Calculated properties

Within rev-vdW-DF2, InB3N4 [Cm] is found to have a theoretical minimum direct energy gap of 0.249 eV.
Within GW (G₀W₀@r²SCAN), Ca2Hf2ZrO8 [C2/m] is found to have a theoretical minimum direct energy gap of 6.285 eV.
N [Immm] (at 1.5 GPa) was studied in r²SCANh, where its theoretical minimum direct energy gap equals 8.918 eV and its median optical transition energy E_med equals 12.98 eV. In experiments on N2 (Pa-3), the optical gap is 8.5 eV (film, 6 K, VUV absorption).
NaCl3 [R-3m] (+1% uniaxial strain along [1-100]) was studied in DSH, where its theoretical minimum direct energy gap equals 5.540 eV.
C6H8O4 [P1] was studied in TASK, where its theoretical minimum direct energy gap equals 4.057 eV.
Within TASK, TeSe3O [P1] is found to have a theoretical minimum direct energy gap of 1.804 eV.
Ba3MoO6 [C2/m] (under +2.25% shear between [100] and [010]) was studied in DFT-r2SCAN, where its theoretical minimum direct energy gap equals 2.718 eV.
Within revTPSS, silicon pyrophosphate (SiP2O7) [P6_3/m] (biaxially strained by +2% in the (0001) plane) is found to have a theoretical minimum direct energy gap of 6.044 eV.
SrTaH7 [P2_1/m] (at 3 GPa) was studied in HSEsol, where its theoretical minimum direct energy gap equals 2.325 eV.
SrPbGe2O6 [Fm-3m] (-1.5% uniaxial strain along [111]) was studied in rSCAN, where its theoretical minimum direct energy gap equals 0.873 eV.
Within r²SCAN+D3(BJ), Sb2S7 [P-1] (biaxially strained by -1% in the (001) plane) is found to have a theoretical minimum direct energy gap of 1.347 eV.
Ca4MgTe5 [R-3m] was studied in DFT-HSE06, where its theoretical minimum direct energy gap equals 3.194 eV.